| compound | symmetry | system | theory | remark | result | measured |
|---|---|---|---|---|---|---|
| Ra2Sn | Fm-3m | (111) slab, d_slab = 9.8 Å | DFT-PBEsol | - | specific surface energy 0.30 J/m2 | - |
| Sr4CaAl9 | R-3m | - | DFT-PBEsol | - | incompressibility 47 GPa | - |
| Fe2Ge | I4/mmm | (101) slab, d_slab = 11.3 Å | HISS | doubtful: it includes the strain energy of another functional's geometry | specific surface energy 1.03 J/m2 | - |
| Sc5PtAu4 | P4/mmm | scandium-site magnesium (Mg_{Sc}) (site 2 of 3), 1 out of 20 | SG4 | doubtful: it includes the strain energy of another functional's geometry | substitution energy E_sub 0.29 eV | - |
| Hf2Au8Zn | Immm | (010) surface, 9.8 Å film | DFT-PBEsol | doubtful: the cells may differ in a second way, such as a distortion that only some of them made, so their differences needn't come from the stated change | specific surface energy 1.38 J/m2 | - |
| inverse Heusler Mn2CoGe | - | - | MACE-MPA-0 (machine-learned potential) | - | volume per atom 11.9 Å³/atom | - |
| S | P212121 | neutral S vacancy (site 2 of 4), 32-atom cell, from the pure elements | PET-OMAD-S+D3(BJ) (machine-learned potential) | - | ΔEf 0.27 eV | - |
| ScTiPd6 | P4/mmm | Co substituting for Pd (next to 8 Pd and 4 Ti), 1 in 24 | DFT (r2SCAN) | doubtful | density of electronic states g(E) within roughly 0.4 eV on either side of the Fermi level 0.365 states/eV per atom; total spin magnetic moment of the cell 2.251 μB | - |
| GaAlTe3 | Cc | - | DFT-PBEsol | - | volume per atom 30.8 Å³/atom | - |
| SrNiF4 | - | thin film exposing the (010) face, with a thickness of about 7 Å, orientation given in the ordered crystal's own axes | HSE12s | not the ground state | magnetization M 0.33 μ_B/atom | - |
| pyrite-type PdN2 | - | (110) slab, d_slab = 5.1 Å | HLE17 | - | work function φ 5.93 eV | - |
| Hf3PtS8 | - | neutral missing sulfur atom (v_{S}) (site 4 of 4) in a sheet, 36-atom supercell | r2SCAN+D3(BJ) | doubtful | electron affinity χ 5.01 eV | - |
| HfW3Mo4N8 | Pm | - | DFT (r2SCAN) | - | a-axis lattice constant 5.033 Å; b lattice parameter 2.873 Å; c-axis length 11.39 Å | - |
| Cu2O | Cmcm | - | hybrid DFT (HSE06) | - | volume per atom 14.1 Å³/atom | Cu2O (Pn-3m): volume 12.96 Å³/atom (diffraction) |
| SrRh4P3 | P4/mmm | - | rVV10 | - | density of electronic states g(E) within roughly 0.4 eV on either side of the Fermi level 0.386 states/eV per atom | - |
| Sn2Ge3C | Imm2 | - | hybrid DFT (HSE06) | doubtful: it includes the strain energy of another functional's geometry | formation energy 0.47 eV atom⁻¹ | - |